{"compound": "monoclinic C3HClTe3", "space_group": "No. 14", "system": "at 2 GPa", "method": "r²SCAN+rVV10+SOC", "harmonic mean of the directional hole effective masses [mₑ]": 1.200}
{"compound": "Cs2GeClBr5", "space_group": "I4mm", "method": "GGA-PBEsol", "remark": "doubtful", "harmonic mean of the directional hole effective masses [mₑ]": 1.109}
{"compound": "triclinic HgCdMg4Te6", "space_group": "No. 1", "method": "GGA-PBEsol", "harmonic mean of the directional hole effective masses [mₑ]": 0.301}
{"compound": "hexagonal Al4SiC4", "system": "-1% biaxial strain in the (0001) plane", "method": "GGA-PBEsol", "harmonic mean of the directional hole effective masses [mₑ]": 1.022, "elastic strain energy [meV per atom]": 3.831, "mean in-plane stress σ∥ (positive = tensile) [GPa]": -4.921}
{"compound": "tetragonal PbCdTl2S4", "space_group": "No. 121", "method": "TM", "remark": "doubtful: the gap is so narrow that the bands may be inverted", "harmonic mean of the directional hole effective masses [mₑ]": 0.482}
{"compound": "monoclinic SrSe4", "space_group": "No. 15", "method": "GGA-PBEsol", "harmonic mean of the directional hole effective masses [mₑ]": 0.565}
{"compound": "2H-CuAlO2", "space_group": "P63/mmc", "system": "+1.5% biaxial strain in the (10-10) plane", "method": "HSE", "remark": "doubtful", "harmonic mean of the directional hole effective masses [mₑ]": 4.992, "experiment": "unstrained CuAlO2 (delafossite 3R, R-3m): hole mass 0.9 m_e (single crystal, in the basal plane, 300 K, ARPES)"}
{"compound": "trigonal MgGeZn4O6", "space_group": "No. 143", "method": "GGA-PBEsol", "remark": "doubtful", "harmonic mean of the directional hole effective masses [mₑ]": 3.057}
{"compound": "C2H8N2", "space_group": "P21/c", "method": "rVV10", "remark": "doubtful", "harmonic mean of the directional hole effective masses [mₑ]": 1.560}
{"compound": "trigonal ordered In0.5Al0.5Sb", "space_group": "No. 156", "method": "SCAN", "harmonic mean of the directional hole effective masses [mₑ]": 0.101}
{"compound": "Ge2H6O2S", "space_group": "Cmcm", "system": "-2.25% uniaxial strain along [010]", "method": "PBEsol+D3(BJ)", "remark": "doubtful", "harmonic mean of the directional hole effective masses [mₑ]": 1.443}
{"compound": "monoclinic C16H12Te2", "space_group": "No. 14", "method": "LDA", "harmonic mean of the directional hole effective masses [mₑ]": 3.545}
{"compound": "Rb2TeCl4Br2", "space_group": "I4/mmm", "system": "+1.6% uniaxial strain along [110], other dimensions held", "method": "GGA-PBEsol", "harmonic mean of the directional hole effective masses [mₑ]": 1.249, "elastic strain energy [meV per atom]": -0.046, "uniaxial normal stress (compression negative) [GPa]": 0.309}
{"compound": "cubic CoCaNaH6", "space_group": "No. 216", "method": "TASK", "remark": "doubtful", "harmonic mean of the directional hole effective masses [mₑ]": 7.934}
{"compound": "orthorhombic TaAuLi2Se2S2", "space_group": "No. 42", "system": "on the lattice of Li2AgTaSe2S2", "method": "r²SCAN", "harmonic mean of the directional hole effective masses [mₑ]": 0.973}
{"compound": "hexagonal Be3N2", "space_group": "No. 194", "system": "+3% biaxial strain in the (0001) plane", "method": "rMS-RPBEl", "harmonic mean of the directional hole effective masses [mₑ]": 0.760, "elastic strain energy [meV per atom]": 19.57, "mean in-plane stress σ∥ (positive = tensile) [GPa]": 14.51}
{"compound": "orthorhombic ScMgNO", "space_group": "No. 57", "method": "HSE", "remark": "doubtful", "harmonic mean of the directional hole effective masses [mₑ]": 0.495}
{"compound": "C18H16Cl2N4O2Se2", "space_group": "P-1", "method": "rVV10", "harmonic mean of the directional hole effective masses [mₑ]": 4.765, "polycrystalline shear modulus in the Voigt-Reuss-Hill approximation [GPa]": 7.00, "isotropic Young's modulus in the Voigt–Reuss–Hill (VRH) scheme [GPa]": 18.07, "VRH Poisson's ratio": 0.290}
{"compound": "monoclinic Zn2CaCs2S4", "space_group": "No. 12", "system": "-1% uniaxial strain along [010]", "method": "r²SCAN+D3(BJ)-ATM", "remark": "doubtful", "harmonic mean of the directional hole effective masses [mₑ]": 0.860}
{"compound": "monoclinic Sn3O4", "space_group": "No. 14", "system": "+1.5% uniaxial strain along [001]", "method": "r²SCAN+rVV10", "harmonic mean of the directional hole effective masses [mₑ]": 2.074, "elastic strain energy [meV per atom]": 0.969, "uniaxial normal stress (compression negative) [GPa]": 1.376}
{"compound": "hexagonal SiO2", "space_group": "No. 182", "system": "-3% uniaxial strain along [1-100]", "method": "GGA-PBEsol", "remark": "doubtful: the cell's symmetry or starting geometry may have kept it from a lower structure", "harmonic mean of the directional hole effective masses [mₑ]": 1.684, "elastic strain energy [meV per atom]": 3.579}
{"compound": "monoclinic C6H4Br2O2Te", "space_group": "No. 7", "method": "rVV10", "harmonic mean of the directional hole effective masses [mₑ]": 1.534, "polycrystalline shear modulus in the Voigt-Reuss-Hill approximation [GPa]": 5.99, "isotropic Young's modulus in the Voigt–Reuss–Hill (VRH) scheme [GPa]": 15.82, "VRH Poisson's ratio": 0.322}
{"compound": "monoclinic TaBiSr2O6", "space_group": "No. 12", "system": "on the lattice of Ba2BiTaO6", "method": "SCAN", "harmonic mean of the directional hole effective masses [mₑ]": 0.504}
{"compound": "monoclinic Si4H8N2S2", "space_group": "No. 15", "method": "r²SCAN+rVV10", "harmonic mean of the directional hole effective masses [mₑ]": 4.712}
{"compound": "orthorhombic benzene (C6H6)", "system": "+2.25% biaxial strain in the (010) plane, other dimensions held", "method": "r²SCAN+rVV10", "harmonic mean of the directional hole effective masses [mₑ]": 2.471}
{"compound": "triclinic C7H5N3O6", "space_group": "No. 2", "method": "LDA", "harmonic mean of the directional hole effective masses [mₑ]": 4.097}
{"compound": "orthorhombic ordered Sc0.625Ga0.375N", "space_group": "No. 21", "method": "r²SCAN", "harmonic mean of the directional hole effective masses [mₑ]": 0.470, "median of the energy distribution of optical transitions [eV]": 5.893}
{"compound": "monoclinic LiH3O2", "space_group": "No. 12", "system": "-1.5% biaxial strain in the (001) plane", "method": "LDA", "remark": "doubtful", "harmonic mean of the directional hole effective masses [mₑ]": 2.671}
{"compound": "orthorhombic FeMgLiO3", "space_group": "No. 44", "method": "SCAN", "remark": "doubtful", "harmonic mean of the directional hole effective masses [mₑ]": 1.486}
{"compound": "monoclinic Cd4GeSiO8", "space_group": "No. 10", "system": "on the lattice of Cd4SnSiO8", "method": "mBJ", "remark": "doubtful", "harmonic mean of the directional hole effective masses [mₑ]": 6.401}
{"compound": "tetragonal AuCs2H5", "space_group": "No. 107", "system": "-3% biaxial strain in the (001) plane", "method": "MS2", "harmonic mean of the directional hole effective masses [mₑ]": 1.407, "elastic strain energy [meV per atom]": 2.759, "mean in-plane stress σ∥ (positive = tensile) [GPa]": -0.551}
{"compound": "orthorhombic Ag2RaSiSe4", "space_group": "No. 23", "method": "r²SCAN", "harmonic mean of the directional hole effective masses [mₑ]": 0.390}